Calculated properties

| formula | space group | system | measured | functional | volume per atom [A^3/atom] |
|---|---|---|---|---|---|
| WMo3S3Se5 | P3m1 | biaxial ε∥ = +1.5%, (0001) plane | - | PBE+D3(BJ) | 19.3 |
| Ge5Si7 | Cm | - | - | GFN1-xTB (tight binding) | 22.9 |
| Ti2CS2 | I4/mmm | - | - | PBE+D3(BJ) | 16.6 |
| tetragonal perovskite barium titanium oxide | - | biaxial ε∥ = +0.75%, (001) plane | unstrained BaTiO3 (P4mm): volume = 12.86 Å³/atom (diffraction) | PBEsol | 12.7 |
| HMnO2 | I4/m | - | HMnO2 (Pnma): volume = 8.72 Å³/atom (diffraction) | r2SCAN | 10.9 |
| Sb4Se3Te3 | P-1 | - | - | PET-OMat-S+D3(BJ) (machine-learned potential) | 29.1 |
| Cu2Se | Pn-3m | - | Cu2Se (F-43m): volume = 16.60 Å³/atom (diffraction) | LDA | 22.0 |
| Ta4VCN4 | Cm | ε_[001] = +3%, uniaxial | - | PBE | 10.8 |
| Hf5Zr5Pt6 | Amm2 | +1% biaxial strain in the (001) plane | - | PET-MAD-S 1.6 (machine-learned potential) | 19.7 |
| AlScInN3 | Imm2 | - | - | PBEsol | 10.8 |
| GaBN2 | P-6m2 | - | - | r²SCAN+rVV10 | 11.9 |
| TaW | Cmmm | - | - | MACE-MPA-0 (machine-learned potential) | 17.0 |
| MgZnSn4O10 | Amm2 | biaxial ε∥ = -2%, (001) plane | - | r2SCAN | 12.8 |
| Ga4As3Sb | Cm | - | - | PET-OMAD-S (machine-learned potential) | 24.1 |
| SnGeSi2O8 | P1 | biaxial ε∥ = -1.2%, (001) plane | - | rigid-ion Morse (force field) | 16.1 |
| ScNaF4 | R-3m | +2.4% uniaxial strain along [0001] | unstrained ScNaF4 (P31): volume = 12.50 Å³/atom (293 K, diffraction) | PBEsol | 12.3 |
| Rb2Pd3Te4 | Fddd | - | - | MACE-MPA-0 (machine-learned potential) | 32.0 |
| aluminium tantalate | Cmc2_1 | external pressure of 5 GPa | AlTaO4 (C2/m) at ambient pressure: volume = 11.73 Å³/atom (diffraction) | PBEsol | 11.5 |
| GeHf2N4 | Pm | - | - | PBEsol | 14.9 |
| Zr5CuPb3 | P6_3/mcm | biaxial ε∥ = -1%, (10-10) plane | - | PET-MAD-S 1.6 (machine-learned potential) | 21.6 |
| RuCuAl | F-43m | - | - | PBE | 15.4 |
| Ca2AlTaO6 | P4/mmm | - | - | MACE-MPA-0 (machine-learned potential) | 11.9 |
| LiInO2 | I41/amd | - | - | LDA | 10.5 |
| cubic perovskite BaRuO3 | Pm-3m | - | BaRuO3 (R-3m): volume = 13.78 Å³/atom (diffraction) | PBE | 13.4 |
| SnSiO4 | P-421m | - | - | TPSS | 10.0 |
| NiHf2 | Fm-3m | - | NiHf2 (I4/mcm): volume = 17.95 Å³/atom (diffraction) | MACE-MPA-0 (machine-learned potential) | 19.9 |
| stannite-type Cu2CoSiS4 | - | biaxial ε∥ = +0.8%, (001) plane | unstrained Cu2CoSiS4 (I-42m): volume = 17.87 Å³/atom (diffraction) | PBEsol | 16.9 |
| α-sodium trioxovanadate(V) | - | biaxial ε∥ = -0.5%, (100) plane | unstrained NaVO3 (Cc): volume = 13.74 Å³/atom (diffraction) | PBEsol | 14.0 |
| TiRh | P4/mmm | biaxial ε∥ = -3%, (110) plane | unstrained TiRh (P4/mmm): volume = 14.60 Å³/atom (diffraction) | PET-OMAD-S (machine-learned potential) | 14.1 |
| Cu4SnSiO8 | C2/m | - | - | SevenNet-0 (machine-learned potential) | 10.9 |
| MnFe2Co2 | Fmmm | +0.75% biaxial strain in the (001) plane | - | PBEsol | 11.0 |
| MgCoO2 | R-3m | at 2 GPa | - | rigid-ion Morse (force field) | 9.4 |